NdAlH6 (R-3m): calculated and measured properties

Lattice constant c
- calculated, GGA-PBEsol: 6.067 Å
- measured: 6.174 Å (powder, diffraction refinement)

Lattice constant a
- calculated, GGA-PBEsol: 6.258 Å
- measured: 6.385 Å (powder, diffraction refinement)